First-principles data

AgCu3V4O12 [Im-3] / r²SCAN / net magnetic moment μ: 0.00 μ_B/atom
tetragonal V2O(PO4) [I4_1/amd] / r²SCAN / net magnetic moment μ: 0.62 μ_B/atom [observed: VP0.5O2.5 (alloy, C2/c): saturation moment per atom = 0.0675 μB (2 K, magnetisation)]
orthorhombic CuZnSnO4 [Imma] / r²SCAN / net magnetic moment μ: 0.00 μ_B/atom
K3Cu2HP4O14 [P-1] / r²SCAN / net magnetic moment μ: 0.00 μ_B/atom
perovskite LaNiO3 [R-3c] / r²SCAN+U / net magnetic moment μ: 0.20 μ_B/atom
monoclinic La2ScVS6 [P2_1/c] / r²SCAN / net magnetic moment μ: 0.20 μ_B/atom
Ba7MnFe6F34 [C2/m] / r²SCAN+U / net magnetic moment μ: 0.10 μ_B/atom
monoclinic NH4Co(HCO2)Cl2 [C2/c] / r²SCAN+U+rVV10 / net magnetic moment μ: 0.00 μ_B/atom
AgPdTeO6 [P-31c] / r²SCAN / net magnetic moment μ: 0.11 μ_B/atom
tetragonal BiCu2O4 [I4_1/a] / r²SCAN / net magnetic moment μ: 0.00 μ_B/atom
orthorhombic AgIrF7 [Pnma] / r²SCAN / net magnetic moment μ: 0.00 μ_B/atom
tetragonal Sc2IrO6 [P4_2/mnm] / r²SCAN / net magnetic moment μ: 0.00 μ_B/atom
monoclinic Ba2CoRuO6 [C2/m] / r²SCAN+U / net magnetic moment μ: 0.00 μ_B/atom
CsCeZnS3 [Cmcm] / r²SCAN+rVV10 / net magnetic moment μ: 0.00 μ_B/atom
BaCoN3 [C2/m] / r²SCAN / net magnetic moment μ: 0.00 μ_B/atom
triclinic V7S8 [P-1] / r²SCAN / net magnetic moment μ: 0.20 μ_B/atom